DFT (PBE) predicts that TaNbP2 [Imm2] (-1.2% biaxial strain in the (010) plane) has a wavenumber of the lowest-lying optical phonon at the Brillouin zone centre (negative if imaginary) of 162.3 cm^-1.
DFT (PBE) predicts that a two-dimensional crystal of Sc2SbAsSe3Te3 (remark: doubtful) has an electron affinity (EA) of 4.09 eV.
r2SCAN+rVV10 predicts that orthorhombic HfTiGe2 [Cmmm] (under uniaxial strain of +3% in the [010] direction, other dimensions fixed) has a DOS within ~0.2 eV of E_F of 0.415 states/eV per atom.
MS2 predicts that a sheet of ZrSSe has a heat of formation of -1.57 eV/atom.
r2SCAN meta-GGA predicts that orthorhombic PbTaGe2 [Pmm2] (remark: doubtful) has a DOS within ~0.2 eV of E_F of 0.363 states/eV per atom.
DFT (PBEsol) gives monoclinic In2GeSiO7 [C2/m] (C2/m configuration, 100% heteroatomic pairs) (remark: doubtful: it includes the strain energy of another functional's geometry) a relative energy vs. Cm ordering of 0.489 meV per atom.
LAK gives fcc iridium an average volume per atom of 14.6 A^3/atom. In experiments on it, the volume is 14.15 Å³/atom (diffraction).
PBE+D3(BJ) predicts that rhombohedral AlSn [R-3m] has a heat of formation of 0.18 eV/atom.